{"compound": "Ba3MgTa2O9", "space_group": "P-3m1", "system": "on the r2SCAN structure", "method": "HSE06", "calculated electronic band gap [eV]": 4.86}
{"compound": "Al4BaSe7", "space_group": "Pc", "method": "optB86b-vdW", "E_form [eV atom⁻¹]": -1.13}
{"compound": "dicopper tin trisulfide (Cu2SnS3)", "space_group": "Cc", "method": "HSE06+D3", "calculated E_g^dir [eV]": 0.85}
{"compound": "ilmenite (iron titanium trioxide)", "method": "RPBE", "m_spin(Fe) [Bohr magnetons]": 3.36, "measured": "ordered moment = 4 μB (for Fe, approximate, neutron diffraction)"}
{"compound": "MgCu2-type Al2Lu", "method": "optB86b-vdW", "E_form [eV atom⁻¹]": -0.49}
{"compound": "Rb2CuVS4", "space_group": "Fddd", "system": "on the r2SCAN+rVV10 structure", "method": "evGW0", "calculated E_g^dir [eV]": 3.13}
{"compound": "KSb", "space_group": "P21/c", "system": "on the r2SCAN+rVV10 structure", "method": "HISS", "calculated electronic band gap [eV]": 1.38, "measured": "band gap = 0.9 eV"}
{"compound": "defect chalcopyrite zinc indium telluride", "method": "RPBE", "V/N [Å³/atom]": 37.4}
{"compound": "Nb2Tl4S11", "space_group": "P-1", "method": "HSE06, corrected for spin-orbit coupling", "E_form [eV atom⁻¹]": -0.59}
{"compound": "L12 Au3Pd", "space_group": "Pm-3m", "method": "r²SCAN+D3", "E_form [eV atom⁻¹]": -0.09, "measured": "Au3Pd (alloy, Fm-3m): formation enthalpy = -32 kJ/mol (298 K, direct reaction calorimetry)"}
{"compound": "alpha-nickel sulphide", "space_group": "P63/mmc", "method": "r2SCAN", "length of lattice vector a [angstrom]": 3.469, "cell length c [angstrom]": 5.401, "measured": "a = 3.45, c = 5.37 Å (NiAs type, 0 K, low-temperature antiferromagnetic phase, at absolute zero)"}
{"compound": "HoN", "space_group": "Fm-3m", "method": "r2SCAN", "remark": "4f levels left out", "calculated E_g^dir [eV]": 0.81, "measured": "HoN (Fm-3m): smallest direct gap = 1.48 eV (film, optical spectroscopy)"}
{"compound": "ZrCuRbS3", "space_group": "Cmcm", "method": "PBE", "V/N [Å³/atom]": 23.2}
{"compound": "Pb2Nb2O15Se4", "space_group": "C2/c", "method": "rev-vdW-DF2", "E_form [eV atom⁻¹]": -1.55}
{"compound": "CsCl-type PtSc", "method": "HSE06, corrected for spin-orbit coupling", "E_form [eV atom⁻¹]": -1.31, "measured": "formation enthalpy = -209.6 kJ/mol, or -1.086 eV/atom"}
{"compound": "rock salt chromium(III) nitride", "space_group": "Fm-3m", "system": "on the r2SCAN structure", "method": "r²SCANh", "calculated electronic band gap [eV]": 1.26}
{"compound": "Ta2Mn3O8", "space_group": "I41/a", "method": "MS2", "remark": "in its own antiferromagnetic order", "net magnetic moment μ [μB/atom]": 0.00}
{"compound": "iron(II) orthosilicate olivine", "method": "PBEsol", "E_form [eV atom⁻¹]": -1.66, "measured": "formation enthalpy = -1479.9 kJ/mol (fayalite, 298 K)"}
{"compound": "sursassite Mn2Al3Si3O14H3", "method": "optB88-vdW", "V/N [Å³/atom]": 9.2, "measured": "volume = 9.33 Å³/atom (diffraction)"}
{"compound": "orthorhombic calcium dichloride", "space_group": "Pnnm", "method": "LDA", "length of lattice vector a [angstrom]": 6.025, "unit-cell parameter b [angstrom]": 6.306, "cell length c [angstrom]": 4.047, "measured": "a = 6.24, c = 4.2 Å (on the paper's own axes)"}
{"compound": "Mn2O3", "space_group": "Pbca", "method": "rev-vdW-DF2", "V/N [Å³/atom]": 10.5, "measured": "volume = 10.44 Å³/atom (diffraction)"}
{"compound": "BaLa2In2Se7", "space_group": "Pbam", "method": "LAK", "E_form [eV atom⁻¹]": -1.66}
{"compound": "K2NiF4-type distrontium titanate", "method": "HSEsol", "E_form [eV atom⁻¹]": -3.27, "measured": "formation enthalpy = -2287.4 kJ/mol (298 K)"}
{"compound": "hexagonal Laves phase Fe2Sc", "space_group": "P63/mmc", "method": "BEEF-vdW", "length of lattice vector a [angstrom]": 4.974, "cell length c [angstrom]": 8.114, "measured": "a = 4.953, c = 8.093 Å (C14 MgZn2 type, polycrystal, X-ray diffraction)"}